{"formula": "MnFeAu4Pd3", "sg": "Cm", "xc": "BLYP", "electronic DOS in a window of about ±0.4 eV centered on the Fermi energy [states/eV per atom]": 0.582, "spin polarization around the Fermi energy [%]": -51.00, "maximum spin magnetic moment on a single atom [μB]": 3.923}
{"formula": "ScTe", "sg": "P6_3/mmc", "xc": "optB88-vdW", "electronic DOS in a window of about ±0.4 eV centered on the Fermi energy [states/eV per atom]": 0.708}
{"formula": "MoFeRh14", "sg": "P4/mmm", "case": "Ni replacing Rh (Ni_Rh) (site 2 of 5), on 1 of 28 sublattice sites", "xc": "r2SCAN+rVV10", "electronic DOS in a window of about ±0.4 eV centered on the Fermi energy [states/eV per atom]": 1.068, "spin polarization around the Fermi energy [%]": -2.45, "net magnetic moment of the simulation cell (spin only) [μB]": 8.699, "maximum spin magnetic moment on a single atom [μB]": 3.392}
{"formula": "Co2B", "sg": "I4/mcm", "xc": "DFT-PBEsol", "electronic DOS in a window of about ±0.4 eV centered on the Fermi energy [states/eV per atom]": 1.073, "spin polarization around the Fermi energy [%]": -47.35, "maximum spin magnetic moment on a single atom [μB]": 0.916, "measured": "ordered moment 0.764 μB (for Co, saturation magnetization)"}
{"formula": "Nb6PtGe", "sg": "Pm-3", "case": "neutral Pt vacancy (V_Pt), periodic cell with 32 atoms", "xc": "DFT-HSE06", "electronic DOS in a window of about ±0.4 eV centered on the Fermi energy [states/eV per atom]": 0.933}
{"formula": "CaLaBi6", "sg": "P4/mmm", "xc": "r2SCAN+D3(BJ)", "remark": "doubtful", "electronic DOS in a window of about ±0.4 eV centered on the Fermi energy [states/eV per atom]": 0.568}
{"formula": "MoSi5C6", "sg": "P3m1", "case": "neutral Si vacancy (site 3 of 5), 48-atom cell", "xc": "DFT-r2SCAN", "electronic DOS in a window of about ±0.4 eV centered on the Fermi energy [states/eV per atom]": 0.200}
{"formula": "La6Ir2CoAu", "sg": "R3", "case": "Pd replacing Au (Pd_Au), on 1 of 4 sublattice sites", "xc": "DFT-PBEsol", "electronic DOS in a window of about ±0.4 eV centered on the Fermi energy [states/eV per atom]": 0.766}
{"formula": "BaIr2In9", "sg": "P6/mmm", "case": "Sn replacing In (Sn_In) (10-fold site), on 1 of 18 sublattice sites", "xc": "r2SCAN+SOC", "electronic DOS in a window of about ±0.4 eV centered on the Fermi energy [states/eV per atom]": 0.252}
{"formula": "CuIn2", "sg": "I41/acd", "case": "neutral Cu vacancy, 24-atom cell", "xc": "DFT-PBEsol", "electronic DOS in a window of about ±0.4 eV centered on the Fermi energy [states/eV per atom]": 0.330}
{"formula": "Mg5ZnGa6", "sg": "Immm", "case": "In substituting for Mg (site 1 of 3), 1 in 15", "xc": "DFT-PBEsol", "electronic DOS in a window of about ±0.4 eV centered on the Fermi energy [states/eV per atom]": 0.353}
{"formula": "Sn4Ge3", "sg": "P1", "xc": "vdW-DF2", "electronic DOS in a window of about ±0.4 eV centered on the Fermi energy [states/eV per atom]": 0.126}
{"formula": "ordered TiPtS0.5Se3.5", "sg": "P3m1", "case": "neutral S-on-Se antisite (S_Se) (site 2 of 7), periodic cell with 36 atoms", "xc": "mBEEF", "electronic DOS in a window of about ±0.4 eV centered on the Fermi energy [states/eV per atom]": 0.312}
{"formula": "Mo3Ir", "sg": "Pm-3n", "case": "Re replacing Ir (Re_Ir), on 1 of 8 sublattice sites", "xc": "GAM", "electronic DOS in a window of about ±0.4 eV centered on the Fermi energy [states/eV per atom]": 1.069}
{"formula": "Cu4Ga3FeS8", "sg": "C2", "xc": "DFT-PBEsol", "remark": "doubtful: it relaxed to a cell whose proportions differ from the given one's by over 8%", "electronic DOS in a window of about ±0.4 eV centered on the Fermi energy [states/eV per atom]": 0.299, "spin polarization around the Fermi energy [%]": -12.95, "maximum spin magnetic moment on a single atom [μB]": 3.107}
{"formula": "TaRu3", "sg": "C2/m", "xc": "r2SCAN+SOC", "electronic DOS in a window of about ±0.4 eV centered on the Fermi energy [states/eV per atom]": 0.992}
{"formula": "Y3Zn2Al7", "sg": "C2/m", "case": "Ti replacing Y (Ti_Y) (16-fold site), on 1 of 9 sublattice sites", "xc": "DFT-HSE06", "electronic DOS in a window of about ±0.4 eV centered on the Fermi energy [states/eV per atom]": 0.329}
{"formula": "Pd5AuAs", "sg": "P4/mmm", "case": "neutral Au vacancy (V_Au), periodic cell with 28 atoms", "xc": "DFT-HSE06", "electronic DOS in a window of about ±0.4 eV centered on the Fermi energy [states/eV per atom]": 0.363}
{"formula": "Sr2Pt4Ga3Bi", "sg": "C222", "case": "neutral Sr vacancy (V_Sr), periodic cell with 30 atoms", "xc": "DFT-PBEsol", "electronic DOS in a window of about ±0.4 eV centered on the Fermi energy [states/eV per atom]": 0.466}
{"formula": "In3NAsSb", "sg": "Cm", "xc": "DFT (LDA)", "electronic DOS in a window of about ±0.4 eV centered on the Fermi energy [states/eV per atom]": 0.140}
{"formula": "B20 PtAl", "sg": "P2_13", "case": "vanadium replacing Al, on 1 of 32 sublattice sites", "xc": "HISS", "remark": "doubtful: the cell isn't fully relaxed", "electronic DOS in a window of about ±0.4 eV centered on the Fermi energy [states/eV per atom]": 0.119}
{"formula": "CaIn2Ga2", "sg": "I4/mmm", "case": "neutral In vacancy (V_In), periodic cell with 25 atoms", "xc": "DFT-r2SCAN", "electronic DOS in a window of about ±0.4 eV centered on the Fermi energy [states/eV per atom]": 0.295}
{"formula": "La3ZnO6", "sg": "Cmc2_1", "case": "Al replacing Zn (Al_Zn), on 1 of 4 sublattice sites", "xc": "r2SCAN+SOC", "electronic DOS in a window of about ±0.4 eV centered on the Fermi energy [states/eV per atom]": 0.784}
{"formula": "In4NPAs2", "sg": "P-42m", "xc": "DFT-HSE06", "electronic DOS in a window of about ±0.4 eV centered on the Fermi energy [states/eV per atom]": 0.086}
{"formula": "Pd6BiO8", "sg": "Fm-3m", "case": "neutral O vacancy, 30-atom cell", "xc": "DFT-r2SCAN", "electronic DOS in a window of about ±0.4 eV centered on the Fermi energy [states/eV per atom]": 0.216}
{"formula": "La2AuIn8", "sg": "P4/mmm", "xc": "DFT-r2SCAN", "electronic DOS in a window of about ±0.4 eV centered on the Fermi energy [states/eV per atom]": 0.416}
{"formula": "IrAl6Si2", "sg": "P31m", "case": "Pt replacing Ir (Pt_Ir), on 1 of 6 sublattice sites", "xc": "DFT-r2SCAN", "remark": "doubtful", "electronic DOS in a window of about ±0.4 eV centered on the Fermi energy [states/eV per atom]": 0.242}
{"formula": "ScZrF6", "sg": "Fm-3m", "case": "Nb replacing Zr (Nb_Zr), on 1 of 4 sublattice sites", "xc": "MS-PBEl", "electronic DOS in a window of about ±0.4 eV centered on the Fermi energy [states/eV per atom]": 0.647}
{"formula": "Y2Co2Zn", "sg": "P4/mbm", "xc": "DFT-r2SCAN", "electronic DOS in a window of about ±0.4 eV centered on the Fermi energy [states/eV per atom]": 0.889}
{"formula": "Heusler NbCo2Al", "sg": "Fm-3m", "xc": "DFT-PBEsol", "electronic DOS in a window of about ±0.4 eV centered on the Fermi energy [states/eV per atom]": 0.513, "maximum spin magnetic moment on a single atom [μB]": 1.014, "measured": "ordered moment 0.67 μB (for Co)"}
{"formula": "GdSn3", "sg": "P4/mmm", "case": "Sr replacing Gd (Sr_Gd), on 1 of 8 sublattice sites", "xc": "DFT-PBEsol", "electronic DOS in a window of about ±0.4 eV centered on the Fermi energy [states/eV per atom]": 0.814, "spin polarization around the Fermi energy [%]": -5.74, "net magnetic moment of the simulation cell (spin only) [μB]": 6.864, "maximum spin magnetic moment on a single atom [μB]": 6.967}
{"formula": "Zr5Sb3As", "sg": "P6_3/mcm", "xc": "rev-vdW-DF2", "electronic DOS in a window of about ±0.4 eV centered on the Fermi energy [states/eV per atom]": 0.575}